1. tetragonal C29H32N4O4 (space group I-4): HSE06 calculated E_g^dir 4.18 eV, calculated fundamental gap including spin–orbit effects 4.15 eV
2. tetragonal Ag3AuZn4 (space group I4/mmm): r²SCAN Im ε_inter at ħω = 3 eV 8.7, Im ε_inter at ħω = 5 eV 3.3
3. YMg16Al12 (space group R3m): r²SCAN Y 4d projected DOS at the Fermi level (states/eV per Y atom) 0.68, Al 3p projected DOS at the Fermi level (states/eV per Al atom) 0.25
4. monoclinic AgAl3 (space group P2/c): r²SCAN average volume of silver atoms by Bader partitioning 20.8 Å3, average volume of aluminum atoms by Bader partitioning 14.9 Å3
5. hexagonal BaPtBi (space group P-6m2): r2SCAN+rVV10 (remark: metallic, and in good metals electrons carry most of the heat) bulk modulus divided by modulus of rigidity 2.82, compressional wave velocity 2.94 km s⁻¹, transverse acoustic velocity 1.44 km s⁻¹, Debye-averaged speed of sound 1.62 km s⁻¹, Debye characteristic temperature 154 K, κ_ph,min 0.33 W m⁻¹ K⁻¹
6. rhombohedral RbYbS2 (space group R-3m): r2SCAN+rVV10 magnitude of the Yb spin magnetic moment with spin-orbit coupling 0.70 μB
7. tetragonal Ba2Ag4InGa3 (space group P-4m2): r²SCAN formation energy -0.31 eV/atom
8. tetragonal Sc2Ru4GaAl (space group P4/mmm): r²SCAN shear modulus μ 73.9 GPa, Young's modulus E 195 GPa, Poisson coefficient 0.32, calculated density 8.31 g/cc, bulk modulus 181 GPa, universal anisotropy 0.01
9. orthorhombic LaRuSb3 (space group Pbcm): r2SCAN+rVV10 absolute value of the nuclear quadrupole coupling constant of ruthenium 23.1 MHz, highest nuclear quadrupole resonance frequency of ruthenium 6.50 MHz
10. UMnAsN (space group P4/nmm): r²SCAN unscreened plasma frequency 0.73 eV, Fermi velocity v_F (rms) 0.93 ×10⁵ m/s, product of resistivity and mean free path 100 ×10⁻¹⁶ Ω m², lowest Drude plasma frequency 0.15 eV, Drude plasma energy (maximum over directions) 0.89 eV, ρλ product along the best axis 68.4 ×10⁻¹⁶ Ω m²
11. triclinic Nb2O5 (space group P1): HSE06 calculated energy gap 3.05 eV; vs lab value: Nb2O5 (phase not stated): band gap = 3.4 eV (n-type)
12. CsYZnSe3 (space group Cmcm): r2SCAN+rVV10 shifted to the HSE06 gap direct optical absorption onset E_onset at 1 μm⁻¹ 3.20 eV, calculated optical absorption onset relative to E_g 0.15 eV, direct optical absorption onset E_onset at 10 μm⁻¹ 3.75 eV, direct absorption coefficient at 589 nm 0.00 per μm, ideal solar cell efficiency η (thickness L = 0.5 μm, direct absorption) 2.6 %
13. monoclinic TaW5 (space group C2/m): r²SCAN Ta 5d orbital occupancy per atom 4.0, E_F-referenced center of mass of the occupied Ta 5d partial DOS -2.69 eV, W 5d orbital occupancy per atom 4.9, E_F-referenced center of mass of the occupied W 5d partial DOS -2.90 eV
14. tetragonal HfMn2Ge2 (space group I4/mmm): r²SCAN shear modulus μ 69.0 GPa, Young's modulus E 175 GPa, Poisson coefficient 0.27, calculated density 9.34 g/cc, bulk modulus 127 GPa, universal anisotropy 0.84
15. orthorhombic TaNbW (space group Fmm2): r²SCAN unscreened plasma frequency 7.54 eV, Fermi velocity v_F (rms) 6.35 ×10⁵ m/s, product of resistivity and mean free path 5.99 ×10⁻¹⁶ Ω m², lowest Drude plasma frequency 7.13 eV, Drude plasma energy (maximum over directions) 8.24 eV, ρλ product along the best axis 5.10 ×10⁻¹⁶ Ω m²
16. tetragonal HoNi4As2 (space group P42/mnm): r²SCAN Ho 5d projected DOS at the Fermi level (states/eV per Ho atom) 0.49, Ni 3d projected DOS at the Fermi level (states/eV per Ni atom) 0.86, As 4s projected DOS at the Fermi level (states/eV per As atom) 0.021, As 4p projected DOS at the Fermi level (states/eV per As atom) 0.36
17. Ta2V2AuC3 (space group P63/mmc): r²SCAN average volume of tantalum atoms by Bader partitioning 10.5 Å3, average volume of vanadium atoms by Bader partitioning 9.3 Å3, average volume of gold atoms by Bader partitioning 22.1 Å3, average volume of carbon atoms by Bader partitioning 11.2 Å3
18. tetragonal Co2PdAl3 (space group P4/mmm): r²SCAN nearest-neighbour bond length d(Co–Al) 2.46 Å, nearest-neighbour bond length d(Pd–Al) 2.63 Å
19. orthorhombic BaCuVTe3 (space group Cmcm): r2SCAN+rVV10 cell volume per atom 27.5 A^3/atom
20. tetragonal Mo2Ru3Ga (space group P4/mmm): r²SCAN Im ε_inter at ħω = 3 eV 26, Im ε_inter at ħω = 5 eV 11
21. Ca2MgZn4Si3 (space group P-4m2): r²SCAN average volume of calcium atoms by Bader partitioning 14.0 Å3, average volume of magnesium atoms by Bader partitioning 6.6 Å3, average volume of zinc atoms by Bader partitioning 19.1 Å3, average volume of silicon atoms by Bader partitioning 24.4 Å3
22. tetragonal V2MoPt (space group P4/mmm): r²SCAN magnitude of the V spin magnetic moment with spin-orbit coupling 0.72 μB, magnitude of the Pt spin magnetic moment with spin-orbit coupling 0.15 μB
23. monoclinic ScZrAg6 (space group C2/m): r²SCAN Im ε_inter at ħω = 3 eV 9.4, Im ε_inter at ħω = 5 eV 7.5
24. tetragonal HfTi5Ru4 (space group P4/mmm): r²SCAN nearest-neighbour bond length d(Ti–Ru) 2.64 Å, nearest-neighbour bond length d(Hf–Ti) 2.97 Å
25. tetragonal YSc2GaC (space group P4/mmm): r²SCAN mean Bader charge on yttrium atoms 1.63 e, mean Bader charge on scandium atoms 1.54 e, mean Bader charge on gallium atoms -2.31 e, mean Bader charge on carbon atoms -2.39 e
26. orthorhombic AgF2 (space group Cmce): r²SCAN electron effective mass along a 0.70 m_e, electron effective mass along c 7.9 m_e, electron effective mass along b 23 m_e
27. tetragonal Ti3Au4Al (space group I4/mmm): r²SCAN formation energy -0.45 eV/atom
28. orthorhombic Mg2Ni2Al (space group Immm): r²SCAN Ni 3d projected DOS at the Fermi level (states/eV per Ni atom) 0.41, Al 3p projected DOS at the Fermi level (states/eV per Al atom) 0.54
29. orthorhombic Hg(ClO3)(OH) (space group Pbcm): r2SCAN+rVV10 cell volume per atom 13.4 A^3/atom; vs lab value: volume = 13.60 Å³/atom (170 K, diffraction)
30. orthorhombic Sr4Ca3Sn3N2 (space group Cmmm): r²SCAN product of resistivity and electron mean free path along the least favourable axis 596 ×10⁻¹⁶ Ω m²
31. tetragonal Mn2Ge (space group I4/mmm): r²SCAN L* value 78, CIELAB a* 0.00, CIELAB yellow-blue coordinate b* 4, C* (CIELAB color) 4
32. trigonal Ac2H2TeSe (space group P-3m1): HSE06 calculated E_g^dir 2.90 eV, calculated fundamental gap including spin–orbit effects 2.65 eV, calculated smallest direct gap including spin–orbit coupling (SOC) 2.65 eV